Computed values

* CePO4 (P6222): r2SCAN+U G 49 GPa, Young's modulus E 125 GPa; vs experiment: CePO4 (P21/c): shear modulus = 58 GPa (polycrystal), Young's modulus = 150 GPa (polycrystal)
* WO3 (Pnma): HSE06+D3 average volume per atom 12.5 Å³ per atom; vs experiment: WO3 (P21/c): volume = 13.24 Å³/atom (diffraction)
* (110)-oriented monoclinic Co2ZnGa4Ge surface (P2), treated as non-magnetic: r2SCAN+rVV10 E_surf 1.34 J/m2
* (20-21)-oriented hexagonal CaNi2Rh3 surface (P6/mmm), treated as non-magnetic: DFT-r2SCAN WF 4.09 eV
* monoclinic CsMo30Sb12P24 (Pm): r2SCAN+rVV10 theoretical density 6.76 g/cm^3, formation energy ΔE_cp relative to the most competing phases 49 meV atom⁻¹, E_coh 4.97 eV per atom, D(E_F) 0.50 per eV per atom
* rhombohedral Zn11Fe6Sn6O32 (R32): r2SCAN+U total magnetic moment per atom 0.00 μB/atom
* CaV2O6 (C2/m): DFT-r2SCAN theoretical density 3.10 g/cm^3, formation energy ΔE_cp relative to the most competing phases -12 meV atom⁻¹, E_coh 5.98 eV per atom
* monoclinic GdSiBO5 (P21/c): an estimate of Ce³⁺'s light (r2SCAN+U ΔSCF and a learned potential's force constants, scaled to measurement) estimated Ce³⁺ 5d–4f photoluminescence (PL) energy 3.50 eV
* orthorhombic BiFe2O5 (Pbam): r2SCAN+U theoretical density 6.93 g/cm^3, formation energy ΔE_cp relative to the most competing phases 47 meV atom⁻¹, D(E_F) 0.14 per eV per atom
* delafossite AgRhO2 (R-3m): DFT-r2SCAN G 39 GPa, Young's modulus E 109 GPa
* orthorhombic GaOF (Pmmn): G0W0 from r2SCAN one-shot GW band gap 5.80 eV
* orthorhombic HfMoCo2Si2 (Pmn21): RPBE (remark: −1.14 eV on another face) E_ads of NH2 (RPBE) -0.81 eV
* Cs2HfO3 (Cmce): DFT-r2SCAN average volume per atom 24.6 Å³ per atom
* orthorhombic AlSb2 (Cmc21): r2SCAN+rVV10 ΔE_f -0.08 eV per atom
* RbWO3 (Pm-3m): r2SCAN+rVV10 theoretical density 8.50 g/cm^3, formation energy ΔE_cp relative to the most competing phases 44 meV atom⁻¹, E_coh 5.85 eV per atom, D(E_F) 0.20 per eV per atom
* tetragonal Mg2Rh (I4/mmm): r2SCAN+rVV10 theoretical density 5.02 g/cm^3, E_coh 3.55 eV per atom, D(E_F) 0.296 per eV per atom
* double perovskite La2MgTiO6, neutral O vacancy: r2SCAN+U vacancy-induced change in total magnetic moment 0.00 μ_B
* Mg7Zn3Ni5O15 (Imm2): DFT-HSE06 ΔE_f -2.10 eV per atom
* monoclinic PrPaO4 (C2/m): DFT-r2SCAN theoretical density 8.68 g/cm^3, formation energy ΔE_cp relative to the most competing phases 20 meV atom⁻¹
* triclinic Bi8AuSc7(BO3)16 (P-1): r2SCANh (remark: with spin-orbit coupling) formation energy ΔE_cp relative to the most competing phases 21 meV atom⁻¹
* orthorhombic CdSnAs2 (Pbam): DFT-PBEsol total magnetic moment per atom 0.00 μB/atom
* cubic Ba3ZnO4 (I-43d): r2SCAN, with faces that a learned potential relaxed and DFT didn't nanoparticle formation energy ΔE_f at a size of 5 nm, using slab models relaxed only with a machine-learned interatomic potential -2.323 eV per atom
* monoclinic Cu5GaRuV6O23 (P21): r2SCAN+U+rVV10 total magnetic moment per atom 0.22 μB/atom
* tetragonal Ba5Sc2Ti2O11F2 (I4/mmm): DFT-r2SCAN theoretical density 5.68 g/cm^3, E_coh 6.29 eV per atom
* trigonal K2GeF6: r2SCAN+rVV10 ΔE_f -3.05 eV per atom; vs experiment: formation enthalpy = -2603 kJ/mol (298 K)
* monoclinic KHf6N8 (P2/m): DFT-r2SCAN theoretical density 9.38 g/cm^3, formation energy ΔE_cp relative to the most competing phases 53 meV atom⁻¹, E_coh 6.88 eV per atom, D(E_F) 0.17 per eV per atom
* (10-10)-oriented hexagonal SrPtSn surface (P-62m): DFT-PBEsol E_surf 0.86 J/m2
* Mg2CrN3 (P-1): DFT-r2SCAN bulk modulus B 146 GPa
* (210)-oriented orthorhombic RhAs surface (Pnma): DFT-r2SCAN WF 5.00 eV
* rhombohedral CdNiF6 (R-3), start: r²SCAN: G0W0 from r2SCAN smallest direct energy gap from single-shot GW with r²SCAN orbitals and eigenvalues 4.34 eV, r2SCAN-based G0W0 direct–fundamental gap difference 0.00 eV
* orthorhombic Sr2CaO3 (Fddd): r2SCAN+rVV10 total magnetic moment per atom 0.00 μB/atom
* PdTi5Te10 (Cm): DFT-r2SCAN ΔE_f -0.76 eV per atom